Simulation summary

formula, symmetry, system, functional, remark, result, measured
tetragonal SrCu2S2, I4/mmm, -, PBE0, -, calculated band gap 2.8 eV, -
IrAl3, Pm-3m, -, r2SCAN+rVV10, -, volume 14 Å³/atom, -
Ta2W3, Fmmm, -1% uniaxial strain along [100], EAM (force field), -, "energy relative to the unstrained cell 1.399 meV/atom; uniaxial stress, positive in tension -2.697 GPa", -
cubic molybdenum, Fm-3m, -, PBE+SOC, -, density of states within about 0.2 eV of the Fermi level 1.308 states/eV per atom; mean Fermi velocity 5.246 10⁵ m/s; energy relative to the bcc structure 425.0 meV/atom, -
orthorhombic W2MoSi6, C222, +2% biaxial strain in the (001) plane, DFT-PBE, -, volume 14 Å³/atom, -
trigonal NbSiC2, P3m1, P3m1 order with 25% unlike pairs, DFT-PBE, -, density 4.875 g/cm³; mean distance to the nearest neighbour 1.974 Å, -
MgCdZnO3, P1, P1 order with 69% unlike pairs, SCAN, -, calculated band gap 1.2 eV, -
hexagonal Mo2SeTe3, P-6m2, -, DFT (LDA), doubtful: it includes the strain energy of another functional's geometry, formation energy -0.4 eV/atom, -
Ni3In, Pm-3m, -, DFT-PBEsol, -, density 9.672 g/cm³; mean distance to the nearest neighbour 2.604 Å; lattice constant a 3.683 Å; mean distance from the Ni site to its 12 nearest neighbours 2.604 Å, a = 3.75 Å (powder)
VSn2S5Se, P3m1, -1.6% uniaxial strain along [1-100], HSEsol, -, largest spin moment on one atom 1.452 μB, -
KTaO2S, P4/mmm, -, DFT-PBE, -, lattice constant a 4.039 Å; lattice constant c 4.953 Å; density 5.838 g/cm³; mean distance to the nearest neighbour 2.278 Å; shortest distance from Ta to its first shell of neighbours 2.020 Å; longest distance from Ta to its first shell of neighbours 2.020 Å, -
monoclinic GaNbS4, P2/m, "-1.5% biaxial strain in the (100) plane, other dimensions held", PBE+D3(BJ), -, mean distance to the nearest neighbour 2.403 Å; shortest distance from Ga to its first shell of neighbours 2.374 Å; longest distance from Ga to its first shell of neighbours 2.621 Å, -
Ta2VNbO10, Amm2, at 15 GPa, AM05, -, calculated smallest direct gap 1.931 eV, -
L12 PdAu3, -, +1.5% uniaxial strain along [001], PET-OMat-S (machine-learned potential), -, lowest optical phonon at the zone centre (negative if imaginary) 83.94 cm⁻¹, -
trigonal GaAlNAs, P3m1, -, PW91, -, density of states within about 0.2 eV of the Fermi level 0.145 states/eV per atom, -
delta′-dititanium nitride, -, -, DFT (LDA), -, volume 12 Å³/atom, volume = 12.58 Å³/atom (diffraction)
tetragonal MgCd2ZnSe4, I-4, -1.2% biaxial strain in the (001) plane, DFT-PBE, -, electron effective mass 0.11 m_e, -
WMoSe2Te2, P-6m2, "+2.4% biaxial strain in the (0001) plane, other dimensions held", GW (G₀W₀@PBE), "doubtful: the step to a band edge, which was taken from another method's bands, may not hold here", calculated band gap 0.7 eV, -
cubic Sr3PCl3, Pm-3m, -, DFT-PBEsol, -, lowest optical phonon at the zone centre (negative if imaginary) 59.29 cm⁻¹; mean electronic relative permittivity 4.442; long-wavelength refractive index (mean over directions) 2.108; birefringence (extraordinary less ordinary index) 0.000, -
tetragonal Mg2SSe, P-4m2, -, DFT-PBEsol, without LO-TO splitting, highest zone-center phonon 326 cm-1, -
hexagonal Li9Ge4, P6_3/mmc, -, revTPSS, -, density of states within about 0.4 eV of the Fermi level 0.203 states/eV per atom, -
orthorhombic InGa2Al2Sb5, Imm2, -, PBE+D3(BJ), -, volume 31 Å³/atom, -
hexagonal Hf3Ti2Ga3, P6_3/mcm, -1.6% biaxial strain in the (0001) plane, DFT-PBEsol, -, volume 17 Å³/atom, -
cubic potassium trifluoromanganate, -, spins alternating (110) planes, rev-vdW-DF2+U, -, calculated band gap 3.4 eV, -